formula	space group	system	method	remark	result	measured
BiNb2S4	R-3m	-	optB88-vdW	-	calculated density 5.93 g/cc; decomposition energy (negative if stable) 16 meV atom⁻¹; DOS at EF 0.56 per eV per atom	-
NbW2B (niobium tungsten boride)	Pmmn, no. 59	-	r²SCAN	-	bulk modulus 300 GPa	-
Sc5AsS6	P-1	(2-21) surface	r²SCAN	-	surface energy per unit area 0.56 J m-2	-
CaMgSbCl	R-3m, no. 166	-	r2SCAN+rVV10	-	net magnetic moment μ 0.00 μB/atom	-
intermetallic Ag3Au5In	C2/m, no. 12	-	r²SCAN	-	formation energy from the elements -0.07 eV per atom	-
ZnMo2O4 (zinc molybdenum oxide)	Fd-3m, no. 227	-	r2SCAN+U	-	weighted surface energy of the Wulff shape 1.68 J m-2; equilibrium crystal shape (ECS) flatness 1; elongation of the equilibrium crystal shape 1; sphericity Ψ of the equilibrium particle shape 0.96; E_f of a 5 nm nanoparticle -1.722 eV per atom	-
hcp Cd	P63/mmc	-	r2SCAN+rVV10	-	atomic volume 21.2 Å³ per atom	volume 21.59 Å³/atom (diffraction)
intermetallic LiRhAl2	Cmme, no. 67	(010) surface	GGA-PBEsol	-	surface energy per unit area 1.57 J m-2	-
intermetallic VMo7	P4/mmm, no. 123	(112) surface	r²SCAN	-	surface energy per unit area 3.05 J m-2	-
α-ZnP2	P43212, no. 96	(001) surface	the study of adsorption in HSE06 (starting from r2SCAN's structures)	-	energy of adsorption of CO from the Heyd–Scuseria–Ernzerhof (HSE06) functional -0.30 eV	-
Mg2PtIn	P63/mmc	(20-23) surface	r²SCAN	-	electron work function 3.72 eV	-
NbS3-I	P-1, no. 2	neutral Nb monovacancy, Nb-rich conditions	r2SCAN+rVV10	-	ΔEf 4.83 eV	-
CoPdPt	P-3m1	-	r²SCAN	-	atomic volume 14.0 Å³ per atom	-
K7LaIrTa7O24	R3m, no. 160	-	r2SCANh	-	net magnetic moment μ 0.00 μB/atom	-
Ca3CdTa4O14 (calcium cadmium tantalum oxide)	R-3m, no. 166	-	a hybrid's calculation of manganese's light (HSE06 ΔSCF on r2SCAN+U's structure, scaled to measurement)	-	Mn²⁺ emission energy 2.3 eV	-
K16Mo7O29 (potassium molybdenum oxide)	Pm, no. 6	interstitial O	r²SCAN	-	binding energy of a single interstitial O atom 1.13 eV; partial atomic volume of a single added O atom -1.6 Å³; Δμ_tot of the cell upon incorporation of a single O atom 0.00 μB	-
Ba2PdGaSi2 (barium palladium gallium silicide)	Pmm2, no. 25	-	optB88-vdW	-	computed energy gap 0.00 eV	-
La8Rh7	P-3m1	(0001) surface	r²SCAN	-	electron work function 2.92 eV	-
Rb8Ce2GdTaS12	C2, no. 5	(10-2) surface	r2SCAN+rVV10	-	surface energy per unit area 0.36 J m-2	-
Cs2W2O7	P21/c	-	r²SCAN	-	atomic volume 17.0 Å³ per atom	-
NaBaAl3N4	P-1	-	HSE06	-	formation energy from the elements -1.03 eV per atom	-
Ni5CuGe2 (nickel copper germanide)	I4/mmm, no. 139	-	r²SCAN	-	formation energy from the elements -0.20 eV per atom	-
Ca2Zr3O8 (calcium zirconium oxide)	C2/m, no. 12	-	r²SCAN	-	computed energy gap 4.33 eV	-
Mg3In2Sn3As8 (magnesium indium tin arsenide)	P-42m, no. 111	-	r2SCAN+rVV10	-	atomic volume 27.6 Å³ per atom	-
RbSrAuTe (rubidium strontium gold telluride)	P4/mmm, no. 123	-	r²SCAN	-	atomic volume 39.3 Å³ per atom	-
CsSc17Hf5Se24S12	P2/m, no. 10	-	r2SCAN+rVV10	-	net magnetic moment μ 0.00 μB/atom	-
Al5Mo7N14 (aluminum molybdenum nitride)	Cmcm, no. 63	-	GGA-PBEsol	-	net magnetic moment μ 0.00 μB/atom	-
NiB (nickel boride)	Cmcm, no. 63	(010) surface	PET-MAD, on structures that it relaxed and DFT didn't	on (010), next to B and Ni	MLIP energy of adjacent coadsorbed H2 fragments (MLIP-relaxed structures) 0.11 eV	-
LaSc(BO3)2	R-3	-	r²SCAN	-	static dielectric constant 17.1	-
Ba2PdH4 (barium palladium hydride)	P21/m, no. 11	-	r2SCAN+rVV10	-	atomic volume 17.3 Å³ per atom	-
CsLi2Ba4As3 (cesium lithium barium arsenide)	P-3m1, no. 164	-	r2SCAN+rVV10	-	formation energy from the elements -0.98 eV per atom	-
Al3F11 (aluminum fluoride)	P21/c, no. 14	-	an optimally tuned hybrid	-	computed energy gap 12.43 eV	-